Simulation summary

HSE03 run on CaCo₂As₂ [I4/mmm] finished: density of states N(E) averaged over approximately EF ± 0.2 eV = 0.309 states/eV per atom, spin polarization near EF = 5.72 %, maximum local spin moment = 1.038 μ_B [expt.: ordered moment = 0.37 μB (for Co, 10 K, saturation magnetisation)]
PET-OMat-S (machine-learned potential) run on Sr₂FeCuP₂ [P6̄m2] (remark: not the ground state) finished: C44 = 34.60 GPa, ν (Hill average) = 0.266, longitudinal wave velocity of the polycrystalline aggregate = 4.971 km/s, aggregate shear-wave velocity VS = 2.807 km/s, elastic-constant Debye temperature TD = 337.0 K
SevenNet-0 (machine-learned potential) run on Mn₂PtNi₆ [C2/m] finished: atomic volume = 11.8 Å^3/atom
r2SCAN meta-GGA run on Zr₂Ta₂C₃ [C2/m], at 4.5 GPa finished: atomic volume = 13.4 Å^3/atom
HSE06 hybrid DFT run on CaTiF₆ [Fm3̄m], (001)-plane biaxial strain: -1% finished: atomic volume = 17.3 Å^3/atom [expt.: unstrained CaTiF6 (R-3m): volume = 16.99 Å³/atom (diffraction)]
SOGGA run on TiV₂CrN₄ [P2/m] finished: net magnetization = 0.29 μB/atom
DFT-LDA run on L12 VPd₃, under uniaxial strain of +3% in the [001] direction finished: net magnetization = 0.31 μB/atom
HSE06+D3 run on CSe₂ [Pnma], at 2 GPa finished: calculated bandgap = 2.45 eV
OFR2 run on 1T-TaS2 [P-3m1] (remark: doubtful: it includes the strain energy of another functional's geometry) finished: ΔE (vs. P6̄m2 phase) = 23.03 meV per atom
DFT (PBEsol) run on Zr₃GeP [Cm], Cm site ordering, fraction of unlike pairs = 50% finished: density of states N(E) averaged over approximately EF ± 0.4 eV = 0.590 states/eV per atom, total-energy difference E − E(ordered Cmcm) = 108.1 meV per atom
DFT (PBEsol) run on Ca₂SbI [P3m1] finished: lowest ω_opt(Γ) (< 0 if imaginary) = 50.50 cm^-1, average high-frequency dielectric constant = 5.934, polarization-averaged long-wavelength refractive index = 2.436
DFT-LDA run on C₁₀H₁₀Br₂N₂ [P1̄] finished: electron effective mass = 2.25 m0
DD-r2SCANH run on KMnSb [P4/nmm] finished: calculated bandgap = 1.73 eV
DFT (PBEsol) run on CrB-type NbB [Cmcm], (010)-plane biaxial strain: +1% finished: density of states N(E) averaged over approximately EF ± 0.2 eV = 0.236 states/eV per atom, mean Fermi velocity ⟨vF⟩ = 5.823 10⁵ m/s, E_strain = 4.271 meV per atom, ⟨σ∥⟩ (tension positive) = 6.208 GPa
PBEsol+DMFT run on CrCoCuCd [P4/nmm], at the lattice parameters of CrCoCuIn finished: largest long-lived d-shell local moment in the paramagnetic state = 3.553 μ_B, max. instantaneous d moment = 3.793 μ_B
DFT (PBEsol) run on Zn₄InPbSi₂As₈ [Amm2], under uniaxial strain of -1% in the [010] direction finished: density of states N(E) averaged over approximately EF ± 0.4 eV = 0.298 states/eV per atom, E_strain = 0.443 meV per atom, uniaxial stress σ (positive in tension) = -0.530 GPa
MACE-MPA-0 (machine-learned potential) run on BaRhTeO₆ [P312] finished: C44 = 29.09 GPa, ν (Hill average) = 0.317, longitudinal wave velocity of the polycrystalline aggregate = 4.999 km/s, aggregate shear-wave velocity VS = 2.590 km/s, elastic-constant Debye temperature TD = 342.8 K
r2SCAN meta-GGA run on Sn3Cd3SSe5 [P3m1] finished: electron effective mass = 0.98 m0
r2SCAN+D3(BJ) run on Hf3TaS2Te5Se [Pm], +3% biaxial strain in the (010) plane finished: density of states N(E) averaged over approximately EF ± 0.4 eV = 0.384 states/eV per atom, E_strain = 9.935 meV per atom, ⟨σ∥⟩ (tension positive) = 1.800 GPa
MS-PBEl run on Mn₂Pd₃Al [P4mm], (110)-layered antiferromagnetic order finished: density of states N(E) averaged over approximately EF ± 0.4 eV = 0.521 states/eV per atom, maximum local spin moment = 4.080 μ_B
r2SCAN meta-GGA run on Ir3AgCu4 [Cm], +0.5% biaxial strain in the (001) plane finished: longest Cu bond length in the first coordination shell = 2.812 Å, strain perpendicular to the (001) plane = -0.583 %
vdW-DF run on SrAu₂ [P6/mmm] finished: density of states N(E) averaged over approximately EF ± 0.2 eV = 0.294 states/eV per atom, mean Fermi velocity ⟨vF⟩ = 8.680 10⁵ m/s, Hill-averaged shear modulus GH = 15.06 GPa, VRH-averaged elastic modulus E = 41.09 GPa, C11 = 89.57 GPa, C12 = 69.02 GPa
MACE-MPA-0 (machine-learned potential) run on CsK₂AsO₄ [I4̄2m] finished: E_form = -1.81 eV per atom
vdW-DF run on LaScAl₂O₆ [Imm2], (001)-plane biaxial strain: -1.6% finished: electron effective mass = 1.77 m0